DFT results

formula; symmetry; system; functional; remark; atomic volume [Å³/atom]; measured
FrKLiAuTe2; P3m1; -; PBEsol; -; 33.5; -
MoPtAl; Cmmm; -; PBEsol; -; 15.0; -
NaTiSe4; P21/c; -; r2SCAN+D3(BJ); -; 23.7; volume 23.86 Å³/atom (diffraction)
Cd2HgMg2S4Se; C2; ordered C2 structure with 50% unlike-atom pairs; PBEsol; -; 19.7; -
Cs2RuF6; P-3m1; -; BLYP; -; 20.3; -
Ti2HfMoC4; C2/m; biaxially strained by +1.5% in the (001) plane; CHGNet 0.3.0 (machine-learned potential); -; 10.9; -
C6N6O3; P21; -; rVV10; -; 12.7; -
GdNi3In6; Pmmn; -; PBE+U; -; 20.1; -
GeAsSe; Pnna; +4.5% [100] uniaxial strain; rev-vdW-DF2; -; 26.1; unstrained GeAsSe (Pnna): volume 24.94 Å³/atom (diffraction)
Mg2CdO3; P2/m; -; MACE-MPA-0 (machine-learned potential); -; 11.1; -
Ni3AgInBi; P-6m2; -; PET-OMat-S (machine-learned potential); -; 16.7; -
PtZn7; Fm-3m; -; SevenNet-l3i5 (machine-learned potential); -; 14.9; -
KNa4Cl5; Immm; -; PET-OMat-S (machine-learned potential); -; 25.1; -
C12H14Cl2N2O8; P-1; at 1.5 GPa; r2SCAN+rVV10; -; 9.1; C12H14Cl2N2O8 (P-1) at ambient pressure: volume 10.17 Å³/atom (120 K, diffraction)
CsTaH6; R-3; -; PET-MAD-S 1.6 (machine-learned potential); doubtful; 26.4; -
Bi3S4; C2/m; -; SCAN+rVV10; -; 26.1; -
In5P3As2; C2; -; PET-OMat-S (machine-learned potential); -; 27.7; -
pyrochlore Ca2Ta2O7; -; biaxially strained by +2% in the (001) plane; PBEsol; -; 13.2; unstrained Ca2Ta2O7 (Fd-3m): volume 12.67 Å³/atom (diffraction)
NbNi5; C2/m; -; HSEsol; -; 11.1; -
ZrTiFe2Ir2Ga2; P-4m2; ordered P-4m2 structure with 100% unlike-atom pairs; r²SCAN; -; 14.0; -
CrV2CN2; Fmmm; biaxially strained by -0.5% in the (001) plane; PBEsol; -; 8.4; -
tetragonal TiRh; -; -; vdW-DF3-opt2; -; 14.7; volume 14.95 Å³/atom (diffraction)
Co3AgAl4; Im-3m; -; EAM (force field); -; 14.2; -
Mg3Y4Ag; P4/mmm; -; r²SCAN; -; 26.6; -